Compound  Space group  Case  Theory  Remark  Result  measured
MgZnSiO4  Imma  neutral missing zinc atom, 28-atom supercell  PBEsol  -  total spin moment per cell 2 Bohr magnetons; maximum local spin moment 0.190 Bohr magnetons  -
ZrTiN2 (zirconium titanium nitride)  P4/mmm  (110) surface, film thickness 8.8 Å  PBEsol  -  surface energy 1.49 J m⁻²  -
HfTiSi4 (hafnium titanium silicide)  Amm2  (010) surface, film thickness 3.6 Å  optB88-vdW  -  electron work function 4.48 eV  -
ScCuOTe  Pmm2  neutral copper-on-scandium antisite, 32-atom supercell, referenced to the pure elements  PBE  -  E_form 5.34 eV  -
Th-Pd-Sn compound ThPdSn  F-43m  (110) surface, film thickness 11.9 Å  r²SCAN  -  average nearest-neighbour interatomic distance 2.830 angstrom; slab thickness between the outermost nuclei 9.655 angstrom; shortest interatomic distance 2.743 angstrom  -
Nb2SnS (niobium tin sulfide)  Imm2  (010) surface, film thickness 5.3 Å  PBEsol  -  surface energy 1.51 J m⁻²  -
GeSi6C  Pm  Sb substituting for Ge, 1 in 4  PBEsol  -  density of electronic states g(E) within roughly 0.4 eV on either side of the Fermi level 0.153 states/eV per atom  -
cubic double perovskite Ba2ScTaO6  -  -  LDA  -  calculated energy band gap 3.01 eV  band gap = 4.66 eV (powder, diffuse reflectance)
Ge13Si  R3m  neutral missing germanium atom (site 2 of 13), in the germanium-rich limit, using a cell of 42 atoms  LDA  doubtful: it includes the strain energy of another functional's geometry  E_form 2.47 eV  -
MgCdSTe(11-20) surface  R3m  film thickness 8.6 Å  PBEsol  -  electron affinity 3.99 eV  -
Ca4SiGe  P4/mmm  (101) surface, 4.1 Å film  PBE0@PBE  -  calculated energy band gap 1.55 eV  -
Ni2PAs  P-6m2  -  PBE  doubtful: it includes the strain energy of another functional's geometry  heat of formation -0.25 eV per atom  -